First-principles data

YSO [Cmce], neutral O vacancy, 36-atom cell / r2SCAN (remark: doubtful) / calculated largest energy gap near the Fermi level: 0.716 eV
La₃ZnAlS₇ (lanthanum zinc aluminum sulfide) [P6₃, No. 173], Ca_La defect, 1 in every 12 substituted / HSE06 / calculated largest energy gap near the Fermi level: 3.290 eV / calculated E_LUMO − E_HOMO: 0.000 eV
LiSb₃O₈ [P2₁/c, No. 14], neutral Oᵢ defect, 48-atom supercell / HISS / calculated largest energy gap near the Fermi level: 3.742 eV / calculated E_LUMO − E_HOMO: 3.742 eV
Ca₂Rh₃AgO₈ (calcium rhodium silver oxide) [R3m, No. 160], neutral V_O defect (next to 1 Ca, 3 O and 3 Rh), 56-atom supercell / HSE12s / calculated largest energy gap near the Fermi level: 1.640 eV
Tl2HSI [P4mm], As substituting for S, 1 in 6 / HSE06 / calculated largest energy gap near the Fermi level: 1.030 eV / calculated E_LUMO − E_HOMO: 0.000 eV / total spin moment per cell: 1 Bohr magnetons / largest local spin magnetic moment μ_spin: 0.286 Bohr magnetons
In₂Ga₂PAs₃ [C2, No. 5] / r2SCAN / calculated largest energy gap near the Fermi level: 0.704 eV / calculated E_LUMO − E_HOMO: 0.704 eV
monoclinic indium digermanate, Ag_In defect, 1 in every 6 substituted / HSE12s / calculated largest energy gap near the Fermi level: 1.975 eV / calculated E_LUMO − E_HOMO: 1.812 eV; vs experiment: undoped In2Ge2O7 (C2/m): band gap = 4.43 eV
AlBP₂ [Pmn2₁, No. 31], Ga_Al defect, 1 in every 8 substituted / PBEsol / calculated largest energy gap near the Fermi level: 0.328 eV / calculated E_LUMO − E_HOMO: 0.328 eV
Ni₂SeS₃, P_Se defect in a sheet, 1 in every 6 substituted / r2SCAN / calculated largest energy gap near the Fermi level: 0.390 eV / calculated E_LUMO − E_HOMO: 0.000 eV
K2B2S7 [P-1], neutral S vacancy (site 3 of 4), 44-atom cell / LDA / calculated largest energy gap near the Fermi level: 2.289 eV / calculated E_LUMO − E_HOMO: 2.289 eV
KAg₃ZrSe₄ (potassium silver zirconium selenide) [P4̄3m, No. 215], S_Se defect, 1 in every 16 substituted / HSE06 / calculated largest energy gap near the Fermi level: 2.125 eV / calculated E_LUMO − E_HOMO: 2.125 eV
calcium scandium oxide [I4₁/amd, No. 141], S_O defect, 1 in every 16 substituted / PBE0 / calculated largest energy gap near the Fermi level: 5.299 eV / calculated E_LUMO − E_HOMO: 5.299 eV
Ag₂PbGeS₄ [Ama2, No. 40] / DSH / calculated largest energy gap near the Fermi level: 2.605 eV / calculated E_LUMO − E_HOMO: 2.605 eV; vs experiment: band gap = 1.68 eV (orthorhombic)
Pb8S3Se4Te [P4/mmm], Br substituting for Se (site 2 of 2), 1 in 8 / HSE06 / calculated largest energy gap near the Fermi level: 0.475 eV / calculated E_LUMO − E_HOMO: 0.000 eV
Mg₂AgF₅ (magnesium silver fluoride) [Cmcm, No. 63] / HSEsol / calculated largest energy gap near the Fermi level: 4.145 eV / calculated E_LUMO − E_HOMO: 4.145 eV
AgNCO [Cmcm, No. 63] / HSEsol / calculated largest energy gap near the Fermi level: 3.112 eV / calculated E_LUMO − E_HOMO: 3.112 eV; vs experiment: optical gap = 4.0 eV (optical)